Computed values

Experimentally, Sr2CoSi2O7 (P-421m) has an ordered moment of 2.94 μB (single crystal, for Co, 2.3 K, single-crystal neutron diffraction) and a saturation moment per atom of 0.2917 μB (single crystal, in a saturating field, 2 K, high-field magnetization up to 32 T). When Sr2CoSi2O7 (space group C2/c) is calculated with r2SCAN+U, the largest local moment is 2.50 μB, the saturation magnetization is 0.00 T and the FM stabilisation energy against the most favourable competing order is -3 meV per magnetic atom. We ran r2SCAN on Al1 Eu1 Mg1 O4 (space group R3m) (remark: the magnetic order is undecided) and found that its largest local moment is 5.93 μB, its saturation magnetization is 0.82 T and its FM stabilisation energy against the most favourable competing order is 0.0 meV per magnetic atom. As measured, Pd1 Sn1 U1 (GaGeLi type, P63mc) has an ordered moment of 2 μB (for U, approximate value). We ran r2SCAN on Pd1 Sn1 U1 (space group P6_3/mmc) and found that its largest local moment is 2.49 μB, its saturation magnetization is 0.00 T, its magnitude of the spin polarisation P at the Fermi energy is 0.0 % and its FM stabilisation energy against the most favourable competing order is -27 meV per magnetic atom. We ran r2SCAN on Be1 Ga1 Mn2 (space group Fm-3m) and found that its largest local moment is 3.42 μB, its saturation magnetization is 1.56 T, its magnitude of the spin polarisation P at the Fermi energy is 11 % and its FM stabilisation energy against the most favourable competing order is 105 meV per magnetic atom.